DFT results

| crystal | space group | system | theory | longitudinal speed of sound in a polycrystal [km/s] | transverse speed of sound in a polycrystal [km/s] | elastic Debye temperature [K] | experimental value |
|---|---|---|---|---|---|---|---|
| Ga<sub>4</sub>ZnCdO<sub>8</sub> | F-43m, no. 216 | - | GFN1-xTB (tight binding) | 4.676 | 2.277 | 333.7 | - |
| Pb<sub>3</sub>La | Pm-3m, no. 221 | using the LaSn<sub>3</sub> cell parameters | PBE | 3.163 | 1.642 | 180.2 | - |
| half-Heusler SnPtTh | - | - | SevenNet-l3i5 (machine-learned potential) | 3.400 | 1.471 | 166.1 | - |
| SnAgEr | F-43m, no. 216 | - | SevenNet-0 (machine-learned potential) | 3.361 | 1.459 | 167.1 | - |
| GaCuTe<sub>2</sub> | R3m, no. 160 | - | PBEsol | 3.676 | 1.821 | 203.1 | GaCuTe2 (I-42d): longitudinal speed of sound = 3.985 km/s (polycrystal, ultrasonic pulse-echo), transverse speed of sound = 2.072 km/s; GaCuTe2 (chalcopyrite, I-42d): Debye temperature = 182 K |
| B2 AgSc | Pm-3m, no. 221 | - | SevenNet-0 (machine-learned potential) | 3.883 | 1.467 | 181.2 | - |
| cubic RbPbBr3 | Pm-3m | - | PET-OMat-S (machine-learned potential) | 2.615 | 1.347 | 128.4 | - |
| rock salt PbTe | Fm-3m, no. 225 | - | GFN1-xTB (tight binding) | 4.198 | 2.320 | 247.2 | longitudinal speed of sound = 2910 m/s (rock-salt, ultrasonic), transverse speed of sound = 1600 m/s (NaCl type), Debye temperature = 128 K |
| ErYZnCd | F-43m | - | PET-OMat-S (machine-learned potential) | 3.543 | 1.934 | 221.3 | - |
| Sr3NCl3 | Pm-3m | - | PET-OMat-S+D3(BJ) (machine-learned potential) | 4.988 | 2.970 | 328.9 | - |
| GeZrO<sub>3</sub> | Pm-3m, no. 221 | - | MACE-MPA-0 (machine-learned potential) | 6.526 | 2.845 | 393.6 | - |
| CoFeCa<sub>2</sub>O<sub>6</sub> | Fm-3m, no. 225 | - | PET-OMat-S (machine-learned potential) | 6.834 | 3.546 | 531.7 | - |
| Fe | Fm-3m | - | SevenNet-l3i5 (machine-learned potential) | 4.970 | 2.813 | 423.3 | Fe (Im-3m): longitudinal speed of sound = 5960 m/s, transverse speed of sound = 3.24 km/s (polycrystal, 295 K); Fe (phase not stated): Debye temperature = 467 K (calorimetric, approximate high-temperature limit) |
| Cr4AlS8 | F-43m | - | PET-OMat-S (machine-learned potential) | 6.126 | 3.675 | 478.5 | - |
| Ta | Im-3m, no. 229 | - | PET-OMat-S (machine-learned potential) | 3.764 | 1.446 | 185.4 | longitudinal speed of sound = 4.16 km/s (polycrystal), transverse speed of sound = 2.03 km/s, Debye temperature = 245 K (representative value) |
| HgTlCl<sub>3</sub> | Pm-3m, no. 221 | - | PET-MAD-S 1.6 (machine-learned potential) | 2.977 | 1.428 | 155.7 | - |
| PbSnSr<sub>2</sub>O<sub>6</sub> | Fm-3m, no. 225 | - | MACE-MPA-0+D3(BJ) (machine-learned potential) | 5.756 | 3.156 | 428.9 | - |
| PbInLi<sub>2</sub> | Fm-3m, no. 225 | - | MACE-MPA-0 (machine-learned potential) | 2.801 | 1.585 | 188.7 | - |
| Sn<sub>3</sub>Na | Pm-3m, no. 221 | - | PET-MAD-S 1.6 (machine-learned potential) | 3.206 | 1.651 | 185.6 | - |
| GaSc<sub>3</sub>C | Pm-3m, no. 221 | using the Sc<sub>3</sub>SnC cell parameters | PBEsol | 7.232 | 4.612 | 576.1 | - |
| Ca2In2O5 | C2/c | - | PBEsol | 5.799 | 3.023 | 422.3 | - |
| cubic ordered Ba0.5Ca0.5TiO3 | Fm-3m | - | MACE-MPA-0 (machine-learned potential) | 8.072 | 4.648 | 662.7 | - |
| Al<sub>3</sub>Te<sub>4</sub> | Fd-3m, no. 227 | - | MACE-MPA-0 (machine-learned potential) | 3.990 | 2.067 | 226.1 | - |
| Al<sub>2</sub>In<sub>4</sub>P<sub>5</sub>As | Pmm2, no. 25 | - | PBEsol | 5.241 | 2.857 | 328.8 | - |
| AuPt<sub>3</sub> | Pm-3m, no. 221 | using the Fe<sub>3</sub>Au cell parameters | EAM (force field) | 5.143 | 1.774 | 255.8 | - |
| Rh | Fm-3m, no. 225 | - | PET-MAD-S 1.6 (machine-learned potential) | 5.916 | 3.444 | 474.8 | longitudinal speed of sound = 6194 m/s (fcc), transverse speed of sound = 3470 m/s, Debye temperature = 480 K (0 K) |
| TiSiO<sub>4</sub> | F-43m, no. 216 | - | SevenNet-l3i5+D3(BJ) (machine-learned potential) | 8.612 | 3.556 | 435.4 | - |
| GaP | F-43m | on the lattice of InP | PET-OMat-S (machine-learned potential) | 4.434 | 3.236 | 348.8 | unstrained GaP (zincblende, F-43m): Debye temperature = 460 K (300 K) |
| In3GaP4 | P-43m | on the lattice of In3GaAs4 | SevenNet-0 (machine-learned potential) | 4.185 | 2.621 | 282.6 | - |
| CoSnF6 | Fm-3m | - | PET-OMat-S (machine-learned potential) | 5.717 | 2.969 | 388.4 | - |
| cubic PbBaO<sub>3</sub> | Pm-3m, no. 221 | - | PBE | 4.803 | 2.876 | 368.5 | PbBaO3 (phase not stated): Debye temperature = 166 K (oxygen-deficient, n-type) |
| NbC | Fm-3m, no. 225 | using the VC cell parameters | SevenNet-0 (machine-learned potential) | 9.570 | 4.608 | 742.4 | unstrained NbC (NaCl type, Fm-3m): Debye temperature = 740 K (from elastic constants) |